First-principles data

Formula	Symmetry	Case	Functional	Remark	Atomic volume [Å³ per atom]	experimental value
CaNiSi2	R-3m	-	r2SCAN	-	17	-
monoclinic MgB2SeS3	Cm	(100) in-plane biaxial strain of +1.5%	PBEsol	-	18	-
monoclinic Ba5MgS6	C2/m	-	PBEsol	-	29	-
Fe2PtPd	Cmmm	-	BLYP	-	15	-
monoclinic bismuth sulfoiodide	P2_1/m	-	optB88-vdW	-	35	BiSI (Pnma): volume = 29.62 Å³/atom (diffraction)
hexagonal iron diboride	P6/mmm	-	rVV10	-	7	volume = 8.12 Å³/atom (diffraction)
orthorhombic strontium hafnate	Cmcm	-	MACE-MPA-0+D3(BJ) (machine-learned potential)	-	13	-
tetragonal ordered Hg0.6Zn0.4Te	I-4m2	-1.2% uniaxial strain parallel to [001]	BEEF-vdW	-	35	-
PbNi2Sn2O7	I4/mmm	-	HSE06	not the ground state	12	-
cubic Rh2CuAl	Fm-3m	-	SCAN	-	13	-
monoclinic Ag2Ga2GeO6	C2/m	-	B3LYP	-	13	-
orthorhombic Cs4AgI3	Cmmm	pressurized to 4 GPa	LDA	-	41	-
MgCN2	Pnma	at 3 GPa	PBEsol	-	10	-
monoclinic PbAg2SiSTe3	Cm	-	r2SCAN+rVV10	-	29	-
tetragonal Rb2ZnSnTe4	I-42m	-	r2SCAN+D3(BJ)-ATM	-	35	-
tetragonal Mn3PtN	P-4m2	-	HSE06	-	13	Mn3PtN (Pm-3m): volume = 12.53 Å³/atom (diffraction)